Calculated properties

famatinite-type Cu3SbSe4
functional: r2SCAN-L
average volume per atom: 23.0 Å^3/atom
measured: volume = 22.59 Å³/atom (diffraction)

VMg2BiO6 [Pnma]
functional: r2SCAN+D4
average volume per atom: 13.1 Å^3/atom

β-K2SO4-type Tl2SeO4
functional: rev-vdW-DF2
average volume per atom: 18.9 Å^3/atom
measured: volume = 18.91 Å³/atom (diffraction)

In2Zn2S5 [R3m]
functional: BLYP
average volume per atom: 24.5 Å^3/atom
measured: volume = 22.00 Å³/atom (diffraction)

VYO4 [I41/amd]
functional: r2SCAN0
average volume per atom: 13.1 Å^3/atom
measured: volume = 13.28 Å³/atom (diffraction)

scheelite-type CaMoO4 [I41/a]
functional: r2SCAN
average volume per atom: 13.0 Å^3/atom
measured: volume = 12.98 Å³/atom (diffraction)

CsScSe2O6 [Pnma]
functional: optB88-vdW
average volume per atom: 17.1 Å^3/atom
measured: volume = 17.12 Å³/atom (298 K, diffraction)

cubic NaClO3
functional: RPBE
average volume per atom: 16.6 Å^3/atom
measured: volume = 14.12 Å³/atom (diffraction)

Sn3Lu5 [P63/mcm]
functional: BEEF-vdW
average volume per atom: 26.8 Å^3/atom

InSb
functional: vdW-DF2
average volume per atom: 40.0 Å^3/atom
measured: volume = 33.85 Å³/atom (diffraction)

SnGaKSe4 [I222]
functional: vdW-DF-cx
average volume per atom: 30.3 Å^3/atom

TlAsS2 [P21/c]
functional: vdW-DF3-opt2
average volume per atom: 25.8 Å^3/atom
measured: volume = 25.61 Å³/atom (diffraction)